Computed values

## MnFeCo3Ni3 (space group P4mm, No. 99)
r2SCAN+rVV10 results
density of states within about 0.2 eV of the Fermi level: 0.578 states/eV per atom
spin polarisation near the Fermi level: -49.72 %
largest spin moment on one atom: 3.579 μB

## ordered VSe0.5Te0.5 (space group C2/m, No. 12)
MACE-MPA-0 (machine-learned potential) results
energy of formation: -0.4 eV/atom

## ThCu2Pb2 (space group P4/nmm), on the lattice of ThCu2Sn2
optB88-vdW results
density of states within about 0.2 eV of the Fermi level: 0.284 states/eV per atom

## CdPbSSe (space group R3m, No. 160)
PBE0@PBE results
theoretical smallest direct gap: 1.917 eV

## geikielite (MgTiO3) (space group R-3, No. 148), -2% uniaxial deformation along [11-20]
PBEsol results
volume: 10 Å³/atom
experiment: unstrained MgTiO3 (R-3): volume 10.25 Å³/atom (diffraction)

## W3S4Se2, sheet
GLLB-SC results
mean electron mass: 0.31 m_e

## ZrTi2V2N5 (space group Immm, No. 71)
WC results
remark: doubtful: it includes the strain energy of another functional's geometry
energy of formation: -1.8 eV/atom

## ordered Zn0.5Cd0.25Hg0.25S (space group P-42m, No. 111)
PET-OMat-S (machine-learned potential) results
elastic constant C44: 33.23 GPa

## SiWO4 (space group Cmmm, No. 65), at the lattice parameters of SiGeO4
PBEsol results
remark: doubtful
density of states within about 0.2 eV of the Fermi level: 0.328 states/eV per atom

## ordered In0.375Al0.625Sb (space group Cm, No. 8)
BLYP+D3 results
remark: doubtful: it includes the strain energy of another functional's geometry
energy of formation: -0.3 eV/atom

## Ag6AlBi (space group Pmm2, No. 25), +1.5% axial strain along [010] at fixed cross-section
revPBE results
density of states within about 0.2 eV of the Fermi level: 0.288 states/eV per atom

## face-centered cubic Rh
optB88-vdW results
volume: 14 Å³/atom
experiment: volume 13.75 Å³/atom (diffraction)

## Fe3Co2Pd (space group Cmmm)
PET-OMat-S (machine-learned potential) results
energy of formation: 0.0 eV/atom

## Re3Co5 (space group Pmm2), +2.4% biaxial strain in the (010) plane
PW91 results
density of states within about 0.2 eV of the Fermi level: 1.017 states/eV per atom
spin polarisation near the Fermi level: -21.91 %
largest spin moment on one atom: 1.388 μB

## VBO3 (space group R-3c), on the lattice of AlBO3
PBE results
net moment: 0.4 μB/atom
experiment: unstrained VBO3 (R-3c): net moment 0.362 μB/atom (from static magnetisation)

## Mg3Hg2ZnS6 (space group P3m1, No. 156)
PET-OMAD-S (machine-learned potential) results
lowest optical phonon at the zone centre (negative if imaginary): 18.91 cm⁻¹